Computed values

[r²SCAN+U] VNiMg30O32 [P4/mmm]: mean phonon frequency (Mg) = 351 cm-1, mean phonon frequency (Ni) = 230 cm-1, mean phonon frequency (V) = 293 cm-1, mean phonon frequency (O) = 449 cm-1
[r²SCAN] BaC4O4 [I4/mcm]: mean phonon frequency (Ba) = 97 cm-1, mean phonon frequency (C) = 913 cm-1, mean phonon frequency (O) = 462 cm-1
[r²SCAN] Ge2TeS [P21/m]: mean phonon frequency (Ge) = 111 cm-1, mean phonon frequency (Te) = 91 cm-1, mean phonon frequency (S) = 195 cm-1
[r²SCAN] Ta9VO25 [I-4]: mean phonon frequency (Ta) = 187 cm-1, mean phonon frequency (V) = 420 cm-1, mean phonon frequency (O) = 443 cm-1
[r²SCAN+rVV10] 3R-MoTe2 [R3m]: mean phonon frequency (Mo) = 206 cm-1, mean phonon frequency (Te) = 135 cm-1
[r²SCAN] U2CoS5 [C2/c]: mean phonon frequency (Co) = 147 cm-1, mean phonon frequency (U) = 89 cm-1, mean phonon frequency (S) = 231 cm-1
[r²SCAN] Fe2CaPN [Cmcm]: mean phonon frequency = 295 cm-1, Debye temperature of the mean phonon frequency = 566 K, widest phonon gap = 311 cm-1, zero point energy = 54.9 meV/atom, isochoric specific heat at 298 K = 0.528 J/(g K)
[r²SCAN] Ba3Li2NaH9 [P-3m1]: mean phonon frequency (Na) = 217 cm-1, mean phonon frequency (Li) = 345 cm-1, mean phonon frequency (Ba) = 85 cm-1, mean phonon frequency (H) = 759 cm-1
[r²SCAN] GaCa6N5 [P63/mcm]: mean phonon frequency (Ca) = 213 cm-1, mean phonon frequency (Ga) = 228 cm-1, mean phonon frequency (N) = 390 cm-1
[r²SCAN] Cr4MnZnSe8 [F-43m]: mean phonon frequency (Zn) = 139 cm-1, mean phonon frequency (Mn) = 172 cm-1, mean phonon frequency (Cr) = 226 cm-1, mean phonon frequency (Se) = 159 cm-1
[r²SCAN] half-Heusler PbPdZr: mean phonon frequency (Zr) = 158 cm-1, mean phonon frequency (Pd) = 147 cm-1, mean phonon frequency (Pb) = 101 cm-1
[r²SCAN+rVV10] ordered Mg0.5Cd0.5Se0.5S0.5 [P3m1]: mean phonon frequency (Mg) = 241 cm-1, mean phonon frequency (Cd) = 104 cm-1, mean phonon frequency (Se) = 151 cm-1, mean phonon frequency (S) = 230 cm-1
[r²SCAN+rVV10] BaCa2P2 [P-3m1]: mean phonon frequency (Ba) = 79 cm-1, mean phonon frequency (Ca) = 180 cm-1, mean phonon frequency (P) = 206 cm-1
[r²SCAN] LiDyO2 [Pnma]: mean phonon frequency (Li) = 417 cm-1, mean phonon frequency (Dy) = 142 cm-1, mean phonon frequency (O) = 396 cm-1
[r²SCAN] In5CuS8 [C2]: mean phonon frequency (Cu) = 106 cm-1, mean phonon frequency (In) = 123 cm-1, mean phonon frequency (S) = 245 cm-1
[r²SCAN] L21 TiRu2Ge: mean phonon frequency = 209 cm-1, Debye temperature of the mean phonon frequency = 401 K, widest phonon gap = 0 cm-1, zero point energy = 38.9 meV/atom, isochoric specific heat at 298 K = 0.283 J/(g K); vs measured: Debye temperature 487 K (polycrystal, calorimetric, low-temperature heat capacity)
[r²SCAN] olivine-type TmNaGeO4: mean phonon frequency (Na) = 207 cm-1, mean phonon frequency (Tm) = 139 cm-1, mean phonon frequency (Ge) = 301 cm-1, mean phonon frequency (O) = 450 cm-1
[r²SCAN] Ba3Si6O12N2 [P-3]: mean phonon frequency (Ba) = 91 cm-1, mean phonon frequency (Si) = 580 cm-1, mean phonon frequency (O) = 490 cm-1, mean phonon frequency (N) = 702 cm-1
[r²SCAN] Ti2ZrO6 [Cm]: mean phonon frequency (Zr) = 181 cm-1, mean phonon frequency (Ti) = 331 cm-1, mean phonon frequency (O) = 437 cm-1
[r²SCAN+U] Ti4Ni15O24 [P-3m1]: mean phonon frequency (Ni) = 239 cm-1, mean phonon frequency (Ti) = 364 cm-1, mean phonon frequency (O) = 445 cm-1
[r²SCAN] CuBa4Sb3O12 [Im-3m]: mean phonon frequency = 277 cm-1, Debye temperature of the mean phonon frequency = 531 K, widest phonon gap = 48 cm-1, zero point energy = 51.4 meV/atom, isochoric specific heat at 298 K = 0.357 J/(g K)
[r²SCAN+U] CrAl2O5 [C2/c]: mean phonon frequency (Al) = 414 cm-1, mean phonon frequency (Cr) = 343 cm-1, mean phonon frequency (O) = 516 cm-1
[r²SCAN+rVV10] FeMnS2 [P-4m2]: mean phonon frequency (Mn) = 185 cm-1, mean phonon frequency (Fe) = 170 cm-1, mean phonon frequency (S) = 249 cm-1
[r²SCAN] HfSrN2 [P4/nmm]: mean phonon frequency (Sr) = 119 cm-1, mean phonon frequency (Hf) = 175 cm-1, mean phonon frequency (N) = 457 cm-1